crystal & space group & case & method & remark & result & observed \\
\hline
trigonal BaMg₂Sb₂ & P3̄m1 & - & DFT-HSE06 & - & theoretical least direct gap 2.13 eV; density 4.40 g/cm³; energy above competing phases -111 meV/atom & density = 4.47 g/cm³ (Al2CaSi2 type, X-ray density) \\
trigonal EuZn₂As₂ & P3̄m1 & - & r2SCAN+rVV10 & the magnetic order is undecided & largest atomic moment 6.82 μB; magnetisation 0.77 T; size of the spin polarisation at Fermi level 91 %; lead of parallel spins over the best other order 2 meV per magnetic atom & ordered moment = 7.33 μB (single crystal, for Eu, 4 K, single-crystal neutron diffraction), saturation moment per atom = 1.4 μB (trigonal, single crystal, 2 K, VSM magnetization) \\
tetragonal KAgO & I4/mmm & neutral vacancy on the Ag sublattice (VAg), silver chemical potential at its upper limit & DFT-r2SCAN & - & defect formation energy 1.59 eV & - \\
rhombohedral LuBiCl₆ & R3̄ & - & r2SCAN+rVV10, averaged at 300 K & - & mean hole mass 2.62 mₑ & - \\
LaAu3O6 & R-3m & - & r2SCAN+rVV10 & - & theoretical band gap 1.47 eV & - \\
Li2SiO3 & Cmc21 & - & an optimally tuned hybrid & - & theoretical band gap 9.31 eV & - \\
trigonal Hf₂Tl₂B & P3̄m1 & - & DFT-r2SCAN & - & energy of formation -0.33 eV/atom & - \\
cubic Pt₂Al & Fm3̄m & - & DFT-PBE & - & energy of formation -0.80 eV/atom & Pt2Al (Pmma): formation enthalpy = -264 kJ/mol (quoted from the de Boer 1988 and Pretorius 1991 compilations) \\
Ge:Ga ([Ga] = 10^20.07 cm⁻³) grown at 850 °C & - & - & VASP (PBEsol) & an upper limit & log10 of the compensating charge per cm³ 12 & - \\
bcc W & - & (321) face & DFT-PBE & - & work function 4.43 eV & work function = 4.52 eV ((321) face, 298 K, field emission) \\
Co2ZnGa & I4/mmm & - & DFT-r2SCAN & - & net moment 0.00 μB/atom & - \\
strained Ge(100) (ε = +3%) with CF₃PH₂ adsorbed at a Ge–Ge surface dimer & - & - & PySCF (PBE-D3) & - & binding energy of the intact molecule 0.722 eV; barrier to moving the hydrogen 0.386 eV; binding energy of the split molecule 1.94 eV; energy released on splitting 1.22 eV & - \\
orthorhombic ThCu₂AsN & Cmcm & - & DFT-r2SCAN & - & net moment 0.00 μB/atom & - \\
Al2O3: the α-Al2O3(0001) surface with 1 O and 3 H added, structure 4775a2 & - & - & our DFT code (PBEsol) & - & energy from the start -0.99 eV & - \\
Zr₂AlN MAX phase & - & - & DFT-r2SCAN & - & energy of formation -1.20 eV/atom & - \\
iridium (111) surface covered with palladium and topped with platinum & - & - & RPBE & - & d-band centre -2.13 eV; lowest exchange energy with the second layer 0.04 eV; height of OH above the scaling line 0.26 eV & - \\
orthorhombic NpTe₂ & Immm & - & DFT-r2SCAN & - & density 8.50 g/cm³; energy above competing phases -26 meV/atom; cohesive energy 4.23 eV/atom; states at Fermi level 0.31 per eV per atom & - \\
tetragonal YOF & P4/nmm & - & DFT-r2SCAN & - & density 5.14 g/cm³; energy above competing phases 17 meV/atom; cohesive energy 6.81 eV/atom & YOF (rhombohedral, R-3m): density = 5.23 g/cm³ (powder, X-ray density, X-ray diffraction) \\
rhombohedral TlLaO₂ & R3̄m & - & DFT-HSE06 & - & theoretical band gap 2.82 eV & - \\
orthorhombic Cd₂GeO₄ & Pna2₁ & - & DFT-r2SCAN & - & volume 13.1 Å³/atom & Cd2GeO4 (Pnma): volume = 13.54 Å³/atom (diffraction) \\
monoclinic Rh₇Si₆Te₈ & P2₁/c & - & DFT-r2SCAN & - & density 7.71 g/cm³; energy above competing phases 22 meV/atom; cohesive energy 4.55 eV/atom; states at Fermi level 0.26 per eV per atom & - \\
cubic LiMg₃ & Fm3̄m & - & DFT-r2SCAN & - & density 1.55 g/cm³; energy above competing phases 10 meV/atom; cohesive energy 1.71 eV/atom; states at Fermi level 0.29 per eV per atom & - \\
rhombohedral Pt₁₇Ag₈Ge₃ & R32 & - & r2SCAN+rVV10 & - & density 16.76 g/cm³; energy above competing phases 52 meV/atom; cohesive energy 5.18 eV/atom; states at Fermi level 0.58 per eV per atom & - \\
rhombohedral Gd₂CI & R3̄m & - & DFT-r2SCAN & - & net moment 3.69 μB/atom & - \\
tetragonal ordered CsNi₂As₁.₅P₀.₅ & P4mm & (001) face, alternative termination, non-spin-polarized & DFT-PBE & - & surface energy 0.47 J/m2 & - \\
tetragonal TiCu₆Sb & P4/mmm & - & the learned potential PET-MAD, at its own relaxed structure and not DFT's & - & volume in a learned potential, at its own relaxed structure 13.42 Å³ per atom; formation energy in a learned potential, at its own relaxed structures -0.021 eV per atom; energy above rivals in a learned potential, at its own relaxed structures 121 meV per atom & - \\
RuTeS & P213 & - & r2SCAN+rVV10 & - & net moment 0.00 μB/atom & - \\
monoclinic NaInTe₂O₈ & C2/m & - & DFT-r2SCAN & - & volume 13.7 Å³/atom & - \\
F on a 3-fold site in a 3 nm HfO₂ film over a 1.6 nm SiO₂ interfacial layer with a +0.4 V dipole layer & - & - & VASP (HSE06 single points, Freysoldt) & - & binding energy 0.000 eV; log10 of the threshold drift in mV -0.437; log10 of the gate leakage in A/cm² -5.66; log10 of the telegraph noise in µV 2.22 & - \\
zinc-doped CuInSe₂ with a dopant concentration of 10^15 cm⁻³, grown at 750 °C with anion and copper shares of 1 and 0.86 respectively & - & - & VASP (PBEsol with hybrid band edges) & - & log10 of the compensating charge per cm³ 20.65; supersaturation -1.41 eV & - \\
NiO/MgO/Pt(100) under 1.5% tensile strain & - & - & VASP (PBE+U) & - & work function 4.13 eV; ordering energy 56.4 meV; work of separation 0.662 J/m² & - \\
hexagonal ScMg₃ & P6₃/mmc & - & DFT-r2SCAN & - & net moment 0.00 μB/atom & - \\